First-principles data

* tetragonal Sr2RuO2S2 (I4/mmm), +0.75% equibiaxial strain in (110): WC net magnetic moment μ 0.27 μB per atom
* RbVOF4 (Pnma): r2SCAN net magnetic moment μ 0.00 μB per atom
* L10 iron palladium (P4/mmm), under an applied pressure of 5 GPa: PBE net magnetic moment μ 1.65 μB per atom [measured: Fe0.5Pd0.5 (alloy, Fm-3m) at ambient pressure: saturation moment per atom 1.604 μB]
* ilmenite TiFeO3, -2.4% equibiaxial strain in (0001): PBE net magnetic moment μ 0.80 μB per atom
* orthorhombic RuV3O8 (Cmmm), uniaxial strain ε = -1.5% along [001]: PBEsol net magnetic moment μ 0.05 μB per atom
* orthorhombic Ag2MnTlF7 (Imma): PBE+U net magnetic moment μ 0.00 μB per atom
* tetragonal potassium cobalt fluoride (P4/mmm), uniaxial strain ε = -3% along [100]: r2SCAN net magnetic moment μ 0.00 μB per atom
* tetragonal Fe4Pd (I4/mmm): PBEsol net magnetic moment μ 2.23 μB per atom